PBEsol run on CoRuSi4 in I41/amd, No. 141 finished: volume = 13.6 Å³ per atom
PBE run on Mg3CdZn2O6 in Cm, No. 8, -1% (001) biaxial strain finished: lattice constant a = 12.04 Å, lattice constant b = 3.312 Å, lattice constant c = 7.977 Å, density = 4.431 g/cm³, mean distance to the nearest neighbour = 2.004 Å, shortest distance from O to its first shell of neighbours = 1.959 Å
PBE run on Na2PtO6 in R-3, No. 148 finished: computed band gap = 0.96 eV
rev-vdW-DF2 run on GeSb4Te4 in P-3m1, No. 164 finished: formation energy = -0.09 eV per atom
r2SCAN run on PbSiCSn in Cm, No. 8, at 0.5 GPa finished: density of states within about 0.4 eV of the Fermi level = 0.303 states/eV per atom
PBEsol run on CsCl-type RbBr in Pm-3m, +0.75% uniaxial strain along [110] finished: volume = 33.9 Å³ per atom; vs experiment: unstrained RbBr (Fm-3m): volume = 40.65 Å³/atom (diffraction)
PBE+D3 run on AlBN2 in P-6m2, No. 187, at 3 GPa finished: computed smallest direct gap = 2.159 eV
PBE+D3(BJ) run on MoReSn2S8 in P3m1, +1.5% biaxial strain in the (0001) plane finished: density of states within about 0.4 eV of the Fermi level = 0.215 states/eV per atom, energy relative to the unstrained cell = 6.525 meV/atom, mean in-plane stress, positive in tension = 3.494 GPa
r2SCAN run on hafnium(IV) silicate (HfSiO4) in I41/amd, No. 141, shear strain of +1.12% between the [100] and [001] directions finished: energy relative to the unstrained cell = 0.489 meV/atom, shear stress = 1.303 GPa
PBE run on In2ZrN2S2 in P-6m2, No. 187, at 4 GPa finished: change in volume = -3.383 %
r2SCAN run on Fe4Co3Ni in I4/mmm, No. 139, +2.4% (100) biaxial strain finished: volume = 11.8 Å³ per atom
PBEsol run on orthorhombic barium dihydride finished: formation energy = -0.54 eV per atom; vs experiment: formation enthalpy = -171.1 kJ/mol (298 K)
optB88-vdW run on CdBrI in P3m1, No. 156 finished: volume = 33.3 Å³ per atom
r2SCAN run on KFeRuF6 in Imma, No. 74 finished: largest spin moment on one atom = 3.930 μB
PBE run on AlIn in P4/mmm, No. 123 finished: volume = 22.2 Å³ per atom
revTPSS run on 1T-hafnium(IV) selenide (remark: doubtful: it includes the strain energy of another functional's geometry) finished: formation energy = -1.38 eV per atom
PBEsol run on Ta2NbPC2 in Pm, No. 6, in the unit cell of Ta2NbPN2 finished: density of states within about 0.2 eV of the Fermi level = 0.581 states/eV per atom
LDA run on EuPb3 in P4/mmm, No. 123 (remark: doubtful) finished: density of states within about 0.4 eV of the Fermi level = 0.433 states/eV per atom
PBEsol run on Ta3NbRu4 in Pmmm, No. 47, at 1.5 GPa finished: volume = 15.4 Å³ per atom
PBEsol run on indium gallium zinc oxide (InGaZnO4) in R3m, No. 160, +1.2% (0001) biaxial strain finished: computed smallest direct gap = 1.139 eV; vs experiment: unstrained InGaZnO4 (R-3m): band gap = 3.5 eV (single crystal)
PET-OMat-S (machine-learned potential) run on rock-salt EuS in Fm-3m, +0.8% uniaxial strain along [111] finished: volume = 25.4 Å³ per atom; vs experiment: unstrained EuS (Fm-3m): volume = 26.58 Å³/atom (diffraction)
r2SCAN run on paraelectric lithium metatantalate, +4.5% (0001) biaxial strain finished: electron effective mass = 0.63 electron masses
PBEsol run on NaInRe2O8 in I-4, No. 82, in the unit cell of NaAuRe2O8 finished: mean distance to the nearest neighbour = 1.868 Å, mean distance from the In site to its 8 nearest neighbours = 2.574 Å
rev-vdW-DF2 run on Ga2NP in P-3m1, at 4.5 GPa finished: density of states within about 0.2 eV of the Fermi level = 0.259 states/eV per atom
vdW-DF-cx run on MgCoF4 in Cmmm, No. 65 finished: largest spin moment on one atom = 2.671 μB
PET-OMat-S (machine-learned potential) run on NiPtAl5 in R3m, No. 160 finished: volume = 14.9 Å³ per atom
LAK run on BaSrHf2O6 in Imm2, No. 44 finished: computed smallest direct gap = 4.709 eV
PBE run on VNbC2 in P-6m2, No. 187 finished: formation energy = -0.38 eV per atom
PBE run on orthorhombic bismuth metasilicate in Cmc21, No. 36 finished: volume = 14.5 Å³ per atom
PBE run on Mg3Zn3SSe5 in Cm, No. 8, +0.75% (001) biaxial strain finished: volume = 24.8 Å³ per atom
r2SCAN run on palladium (Pd) in Fm-3m, No. 225 finished: elastic constant C44 = 62.17 GPa, Poisson's ratio (Hill average) = 0.397, longitudinal speed of sound in a polycrystal = 4.548 km/s, transverse speed of sound in a polycrystal = 1.880 km/s, elastic Debye temperature = 257.1 K; vs experiment: C44 = 71.6 GPa (single crystal, 298 K), Poisson's ratio = 0.393 (polycrystal, 291 K, cast), longitudinal speed of sound = 4540 m/s, or 4.54 km/s (fcc, 293 K), transverse speed of sound = 1900 m/s (fcc), Debye temperature = 275 K
r2SCAN run on calcite-type strontium carbonate, +3% strain applied along the [1-100] axis finished: lattice constant a = 5.323 Å, lattice constant c = 18.14 Å, density = 3.380 g/cm³, mean distance to the nearest neighbour = 1.539 Å, shortest distance from C to its first shell of neighbours = 1.293 Å, longest distance from C to its first shell of neighbours = 1.294 Å; vs experiment: unstrained SrCO3 (strontianite, Pnma): density = 3.73 g/cm³